First-principles data

[GGA-PBE] Nb4GeC3 [P-43m]: volume = 16 Å3/atom
[PET-OMat-S (machine-learned potential)] corundum-type indium(III) oxide [R-3c, No. 167], ε_[0001] = +3%, uniaxial: volume = 13 Å3/atom; vs observed: unstrained In2O3 (R-3c): volume 12.61 Å³/atom (diffraction)
[WC] NaCO2 [P21/c], -0.5% uniaxial strain along [010]: volume = 12 Å3/atom; vs observed: unstrained NaCO2 (P21/c): volume 11.71 Å³/atom (140 K, diffraction)
[GGA-PBEsol] InAlSb2 [R3m, No. 160], 8 GPa: volume = 28 Å3/atom
[rev-vdW-DF2] HfZrN2 [P4/mmm]: volume = 12 Å3/atom
[CHGNet 0.3.0 (machine-learned potential)] Pb2ZrTiO6 (PZT 50/50) [P4mm, No. 99], -1.2% biaxial strain parallel to (001) (remark: doubtful: it relaxed to a cell whose proportions differ from the given one's by over 8%): volume = 15 Å3/atom
[PET-OMat-S (machine-learned potential)] In5P2Sb3 [R3m, No. 160]: volume = 32 Å3/atom
[PET-OMat-S+D3(BJ) (machine-learned potential)] Na2Bi2S3Se [Imm2, No. 44]: volume = 23 Å3/atom
[PBE+D3] Suzuki phase Na6CdCl8: volume = 24 Å3/atom
[PET-OMat-S (machine-learned potential)] Ru8CuAl7 [I4/mmm, No. 139]: volume = 13 Å3/atom
[DFT-LDA] V2SSe3 [P3m1, No. 156] (remark: doubtful): volume = 18 Å3/atom
[GGA-PBEsol] cubic strontium hafnate: volume = 14 Å3/atom
[PET-OMat-S+D3(BJ) (machine-learned potential)] Ge5SiN8 [R-3m, No. 166], -1.5% biaxial strain parallel to (0001): volume = 9 Å3/atom
[MACE-MPA-0 (machine-learned potential)] NbInS2 [P-6m2, No. 187]: volume = 21 Å3/atom
[revPBE] CuO (cupric oxide) [P42/mmc, No. 131]: volume = 12 Å3/atom; vs observed: CuO (C2/c): volume 10.13 Å³/atom (diffraction)
[GGA-PBE] In3La [Pm-3m, No. 221]: volume = 28 Å3/atom